Within r²SCAN+U, Mn3NaO4 [I-4, tetragonal] is found to have a maximum local magnetic moment of 3.99 μB and a saturation magnetic polarisation Js of 0.00 T. zinc manganite (ZnMn2O4) [I41/a, tetragonal] was studied in GGA-PBE, where its maximum local magnetic moment equals 3.09 μB, its saturation magnetic polarisation Js equals 0.00 T and its magnetic energy difference ΔE = E_other − EFM (lowest-energy other order) equals -72.2 meV per magnetic atom. orthorhombic manganese germanium nitride was studied in r²SCAN, where its maximum local magnetic moment equals 3.86 μB, its saturation magnetic polarisation Js equals 0.00 T and its magnetic energy difference ΔE = E_other − EFM (lowest-energy other order) equals -224 meV per magnetic atom. In experiments on it, the ordered moment is 3.5 μB (for Mn, 298 K). Co2O3 [C2/m] was studied in r²SCAN+U+rVV10, where its maximum local magnetic moment equals 2.76 μB, its saturation magnetic polarisation Js equals 0.00 T and its magnetic energy difference ΔE = E_other − EFM (lowest-energy other order) equals -136 meV per magnetic atom. Co2PtZn2 [I4/mmm, tetragonal] was studied in r²SCAN, where its maximum local magnetic moment equals 1.91 μB, its saturation magnetic polarisation Js equals 0.64 T, its abs(P(EF)) equals 41 % and its magnetic energy difference ΔE = E_other − EFM (lowest-energy other order) equals 5 meV per magnetic atom. Within r²SCAN, TiNbO4 [Cmmm] is found to have a maximum local magnetic moment of 0.28 μB, a saturation magnetic polarisation Js of 0.14 T, an abs(P(EF)) of 71 % and a magnetic energy difference ΔE = E_other − EFM (lowest-energy other order) of 12 meV per magnetic atom. Within r²SCAN+U, CsFeO2 [Cmce] is found to have a maximum local magnetic moment of 3.64 μB, a saturation magnetic polarisation Js of 0.00 T and a magnetic energy difference ΔE = E_other − EFM (lowest-energy other order) of -242.1 meV per magnetic atom. Experimentally, CsFeO2 (Pbca) has an ordered moment of 3.9 μB (for Fe, neutron powder diffraction). Within r²SCAN, CMn4Se2 [I4122, tetragonal] is found to have a maximum local magnetic moment of 3.62 μB, a saturation magnetic polarisation Js of 0.00 T and a magnetic energy difference ΔE = E_other − EFM (lowest-energy other order) of -249 meV per magnetic atom. Within r²SCAN+U, CuF8Fe2 [C2/m, monoclinic] is found to have a maximum local magnetic moment of 4.04 μB, a saturation magnetic polarisation Js of 0.00 T and a magnetic energy difference ΔE = E_other − EFM (lowest-energy other order) of -4 meV per magnetic atom. BaLaNiRuO6 [R3] was studied in GGA-PBEsol, where its maximum local magnetic moment equals 1.40 μB, its saturation magnetic polarisation Js equals 0.00 T and its magnetic energy difference ΔE = E_other − EFM (lowest-energy other order) equals -82 meV per magnetic atom. Within r²SCAN, F2KMnO [I4/mcm, tetragonal] is found to have a maximum local magnetic moment of 3.10 μB, a saturation magnetic polarisation Js of 0.00 T and a magnetic energy difference ΔE = E_other − EFM (lowest-energy other order) of -141 meV per magnetic atom. Within r²SCAN+U, Fe5Li3Mo2O10 [P-1, triclinic] is found to have a maximum local magnetic moment of 3.94 μB, a saturation magnetic polarisation Js of 0.00 T and a magnetic energy difference ΔE = E_other − EFM (lowest-energy other order) of -78 meV per magnetic atom.